Computed values

Formula & Symmetry & System & Functional & Result & experiment \\
\hline
ZnInGeAs$_{3}$ & Cm & Bi-for-Zn substitution, 1 in every 6 substituted & DFT (r2SCAN) & lattice parameter a 13.66 Å; b-axis lattice constant 4.194 Å; c-axis lattice parameter 5.849 Å; average of the 4 shortest interatomic distances from the doping site 2.827 Å; volume change per atom 3.564 % & - \\
rutile-type IrO$_{2}$ & - & - & DFT (r2SCAN) & lattice parameter a 4.508 Å; c-axis lattice parameter 3.177 Å & a = 4.505, c = 3.159 Å (powder) \\
Sc$_{3}$Ni$_{7}$P$_{4}$ & C2/m & Mn-for-Ni substitution (site 2 of 4), 1 in every 14 substituted & DFT (r2SCAN) & lattice parameter a 13.91 Å; b-axis lattice constant 3.666 Å; c-axis lattice parameter 8.621 Å; average of the 3 shortest interatomic distances from the doping site 2.379 Å; volume change per atom 1.066 % & - \\
CoAg$_{2}$Cu & Cm & - & DFT (r2SCAN) & lattice parameter a 4.715 Å; b-axis lattice constant 2.730 Å; c-axis lattice parameter 9.127 Å & - \\
NiBi$_{3}$ & Pnma & - & DFT (PBEsol) & lattice parameter a 8.799 Å; b-axis lattice constant 4.081 Å; c-axis lattice parameter 11.33 Å; density 11.20 g/cm^3; mean distance to the closest neighbouring atom 2.688 Å; separation of the closest pair of atoms 2.607 Å & a = 8.88, b = 4.098, c = 11.485 Å (orthorhombic NiBi3, 300 K, Pnma setting, powder XRD, on the paper's own axes), density 10.9 g/cm³ (single crystal, X-ray density, X-ray diffraction) \\
LaRhNiSi$_{2}$ & I-4m2 & - & DFT (r2SCAN) & lattice parameter a 4.112 Å; c-axis lattice parameter 10.07 Å & - \\
Mg2Ni3B & R-3m & - & DFT (r2SCAN) & lattice parameter a 4.834 Å; c-axis lattice parameter 10.23 Å & - \\
TiPdCuIn & F-43m & - & DFT (r2SCAN) & lattice parameter a 6.310 Å; density 8.795 g/cm^3; mean distance to the closest neighbouring atom 2.732 Å; separation of the closest pair of atoms 2.732 Å & - \\
SrPtZn & P6$_{3}$/mmc & Ga-for-Zn substitution, 1 in every 8 substituted & DFT (r2SCAN) & lattice parameter a 4.351 Å; c-axis lattice parameter 8.680 Å; average of the 3 shortest interatomic distances from the doping site 2.472 Å; volume change per atom 0.461 % & - \\
RuCu$_{3}$O$_{6}$ & R-3 & Os-for-Ru substitution (site 2 of 2), 1 in every 4 substituted & DFT (r2SCAN) & lattice parameter a 8.742 Å; c-axis lattice parameter 9.200 Å & - \\
Y2AuP2O & C2/m & S substituting for O, 1 in 6 & DFT (r2SCAN) & lattice parameter a 14.97 Å; b-axis lattice constant 4.175 Å; c-axis lattice parameter 9.691 Å; average of the 4 shortest interatomic distances from the doping site 2.595 Å; volume change per atom 2.134 % & - \\
BaSrGa4O8 & P-31m & - & DFT (r2SCAN) & lattice parameter a 5.381 Å; c-axis lattice parameter 8.128 Å & - \\
TiMo$_{6}$Co & C2/m & - & DFT (r2SCAN) & lattice parameter a 9.829 Å; b-axis lattice constant 3.135 Å; c-axis lattice parameter 8.811 Å & - \\
tetragonal Fe$_{2}$B & I4/mcm & O-for-B substitution, doped with 12.5% oxygen & DFT (r2SCAN) & lattice parameter a 5.093 Å; c-axis lattice parameter 4.321 Å; average of the 10 shortest interatomic distances from the doping site 2.247 Å; volume change per atom 2.161 % & - \\
MnFe$_{4}$Pt$_{2}$Ni$_{3}$ & P4mm & Cu-for-Ni substitution (site 3 of 3), doped with 6.67% copper & DFT (r2SCAN) & lattice parameter a 2.687 Å; c-axis lattice parameter 17.44 Å; average of the 12 shortest interatomic distances from the doping site 2.589 Å; volume change per atom 0.139 % & - \\
Sc4Ga3Si & Pmm2 & - & DFT (r2SCAN) & lattice parameter a 3.799 Å; b-axis lattice constant 4.053 Å; c-axis lattice parameter 10.11 Å & - \\